Rh3Ti (space group P6_3/mmc) / GGA-PBEsol / calculated band gap E_g: 0.00 eV; vs measured: Rh3Ti (Pm-3m): band gap = 0 eV (a metal, no gap)
Ga4In3P6As (space group R3m) / HSE / V/N: 23.0 Å³/atom
AuCuIn2O2Se2 (space group P-4m2) / GGA-PBEsol / density of states within about 0.2 eV of the Fermi energy: 0.289 states/eV per atom
MnN2Se2 (space group P-3m1), +3% biaxial strain in the (0001) plane, other dimensions held / PBEsol+DMFT / maximum PM-phase persistent d-shell moment: 3.436 μB / instantaneous d-shell moment (maximum over sites): 3.640 μB
FeMn (space group R-3m) / RPA@PBEsol (remark: doubtful: it includes the strain energy of another functional's geometry) / formation enthalpy: 0.17 eV atom⁻¹
BiInCoNi3 (space group P-6m2) / GGA-PBEsol / formation enthalpy: 0.15 eV atom⁻¹
TiRh (space group P4/mmm), -1.5% uniaxial strain along [001] / GGA-PBEsol (remark: doubtful: the average over energy may be far from the value at the Fermi level itself, and can even change the other way) / density of states within about 0.2 eV of the Fermi energy: 1.263 states/eV per atom
Cu2BiYTe4 (space group P2/m) / evGW@r²SCAN / calculated band gap E_g: 1.71 eV
NbS (space group I4_1md) / HSE / density of states within about 0.2 eV of the Fermi energy: 0.436 states/eV per atom / mean magnitude of the group velocity on the Fermi surface: 5.859 10⁵ m/s
MgSiO3 post-perovskite (space group Cmcm), -1.2% uniaxial strain along [100] / rigid-ion Morse (force field) / V/N: 8.7 Å³/atom; vs measured: unstrained MgSiO3 (Pbca): volume = 10.40 Å³/atom (diffraction)
SO2 (space group Aea2), at 1.5 GPa / EV93 / calculated band gap E_g: 2.73 eV
Fe2HfB2 (space group I4/mmm) / GGA-PBEsol / net spin moment: 0.00 Bohr magnetons per atom
SnLa4Mg3 (space group R-3m), on the lattice of Mg3Y4Sn / HSE / density of states within about 0.2 eV of the Fermi energy: 0.603 states/eV per atom
Ru3Ge (space group Fm-3m) / GGA-PBEsol / density of states within about 0.2 eV of the Fermi energy: 1.394 states/eV per atom / mean magnitude of the group velocity on the Fermi surface: 2.276 10⁵ m/s / spin polarization ratio near the Fermi energy: 6.86 % / max. atomic spin moment m_s: 0.900 μB
SnTiTeS3, nanosheet / HISS (remark: doubtful: this k-mesh is coarse for a metal) / work function φ: 5.83 eV
Al6InSb7 (space group R3) / HSE / calculated band gap E_g: 1.76 eV
FeAcO6Br (space group P312) / SevenNet-0 (machine-learned potential) / V/N: 14.3 Å³/atom
SnGe12C3 (space group Pm) / vdW-DF-cx / density of states within about 0.4 eV of the Fermi energy: 0.148 states/eV per atom
ordered SnS1.5Se0.5, nanosheet / r²SCAN-L / IP: 6.44 eV
Pb2Hg2STe3 (space group P3m1) / GGA-PBEsol / formation enthalpy: -0.11 eV atom⁻¹
4H-SiC (space group P63mc) / r²SCAN / average electron effective mass: 0.35 mₑ; vs measured: electron mass = 0.36 m_e (4H, conductivity)
Li2Ge2S3 (space group C2/m) / TASK (remark: doubtful) / average electron effective mass: 0.32 mₑ
AgAl7 (space group Fm-3m) / vdW-DF / calculated band gap E_g: 0.00 eV
NaCl (space group R3m) / HSE06+BSE / E_B of the lowest-lying direct exciton: 1.349 eV / lowest bright exciton energy: 4.879 eV / 589 nm refractive index with excitonic contributions included: 1.618; vs measured: NaCl (Fm-3m): exciton binding energy = 0.8 eV (single crystal, n=1 Frenkel exciton), refractive index = 1.52 (IR window material)
ZnMnZr2 (space group P4/mmm) / mBEEF / density of states within about 0.2 eV of the Fermi energy: 0.734 states/eV per atom / mean magnitude of the group velocity on the Fermi surface: 3.527 10⁵ m/s
Al3Pt2SrBa (space group Cm) / GGA-PBEsol / V/N: 22.6 Å³/atom
cubic CaTiO3 (space group Pm-3m) / rigid-ion Morse (force field) / E − E(Pnma): 29.86 meV atom⁻¹
InCs2H5 (space group P4/mmm), -1% uniaxial strain along [110] / mTASK (remark: doubtful: the differences between the cells may be largely numerical noise or rounding) / average electron effective mass: 0.58 mₑ
C8H7IO2Ru (space group P-1) / DFT-LDA / calculated minimum direct band gap: 2.195 eV
Y2C3N6 (space group C2/m), -2.4% biaxial strain in the (001) plane / r²SCAN / cell parameter a: 13.95 angstrom / b: 3.684 angstrom / c lattice constant: 5.264 angstrom / crystal density: 3.672 g/cm³ / nearest-neighbor distance averaged over all atoms: 1.424 angstrom / minimum first-shell coordination distance d_min of C: 1.207 angstrom
CrPd12 (space group Im-3) / WC (remark: not the ground state) / calculated band gap E_g: 0.00 eV
FeLaO3 (space group R-3c), spins up-up-down-down / GGA-PBEsol / density of states within about 0.4 eV of the Fermi energy: 0.633 states/eV per atom / max. atomic spin moment m_s: 2.340 μB / ΔE vs. the FM-start solution: 120.4 meV per Fe atom; vs measured: FeLaO3 (Pnma): ordered moment = 3.77 μB (powder, for Fe, time-of-flight neutron diffraction)